Task: estimate the SevenNet-l3i5 (machine-learned potential) result for Al$_2$GeS (space group I$\bar{4}$2d) (biaxially strained by -1% in the (110) plane).
Answer: mean atomic volume 22.6 Å³/atom

Q: What does PBEsol give for Si$_2$MoWO$_{10}$ (space group P$\bar{1}$) (remark: doubtful)?
A: The direction-averaged hole mass m$_h$ (harmonic mean) is 3.273 m_0.

Task: estimate the r²SCAN result for CuPb$_2$O$_2$F$_2$ (space group I4/mmm).
Answer: ΔE$_f$ -1.60 eV/atom

Task: estimate the r²SCAN result for Al$_2$ZnW (space group I$\bar{4}$m2) (at p = 5 GPa).
Answer: mean atomic volume 14.1 Å³/atom

Task: estimate the B3PW91 result for Zr$_3$As$_2$O$_3$ (space group Cmcm).
Answer: calculated E$_g$ (direct) 1.202 eV

Task: estimate the PBEsol result for AlGa$_5$As$_4$Sb$_2$ (space group P3m1).
Answer: mean atomic volume 24.6 Å³/atom

Q: What does RS-DDH+SOC give for Li2CaMgBr6 (space group R3)?
A: The calculated VBM–CBM gap is 6.61 eV.

Task: estimate the r2SCAN+D3(BJ) result for BiSb3S4TeSe (space group Cm).
Answer: effective mass of electrons 0.42 m_0

Task: estimate the r²SCAN result for GaInPSb (space group P3m1) (biaxially strained by -3% in the (0001) plane).
Answer: mean atomic volume 26.2 Å³/atom

Task: estimate the HSE06 result for GeMoTe$_3$ (space group R$\bar{3}$) (remark: doubtful).
Answer: calculated VBM–CBM gap 0.54 eV

Experimentally, unstrained Ni2SiO4 (Fd-3m) has a volume of 9.30 Å³/atom (296 K, diffraction).
Task: estimate the HSE06 result for Ni2SiO4 (space group Fd-3m) (-1.6% biaxial strain in the (110) plane).
Answer: mean atomic volume 9.1 Å³/atom

Q: What does r²SCAN give for Nb$_2$TaTi (space group F$\bar{4}$3m)?
A: The ΔE$_f$ is 0.05 eV/atom.

Task: estimate the r²SCAN result for BaSi$_6$N$_8$O (space group Imm2) (biaxially strained by -3.6% in the (001) plane).
Answer: calculated E$_g$ (direct) 5.011 eV

Task: estimate the HSE06 result for NaCl-type CdSe (biaxially strained by -1.2% in the (110) plane).
Answer: softest optical mode frequency at q = 0 (negative if unstable) 81.17 cm^-1

Q: What does optB88-vdW give for Al$_2$InAsPSb (space group C2) (remark: doubtful)?
A: The direction-averaged hole mass m$_h$ (harmonic mean) is 0.161 m_0.

Q: What does r²SCAN give for Ga3B2P3Sb2 (space group R3m) (-0.5% biaxial strain in the (0001) plane) (remark: without LO-TO splitting)?
A: The highest-frequency Γ mode without LO–TO splitting is 678 cm^-1.